Calculated properties

tetragonal BaO2 (I4/mmm, tetragonal) / MACE-MPA-0+D3(BJ) (machine-learned potential) (remark: without LO-TO splitting) / top optical phonon 929 cm-1; vs experimental value: highest zone-centre phonon = 843 cm⁻¹ (powder, Raman)
LaCu2 (P6/mmm), at 2 GPa / PBEsol (remark: without LO-TO splitting) / top optical phonon 217 cm-1
L21 TmCu2In / r2SCAN / energy of formation -0.23 eV/atom
GaSbP2 (P-4m2), on the lattice of GaAlP2 / PBEsol / density of states within about 0.2 eV of the Fermi level 0.583 states/eV per atom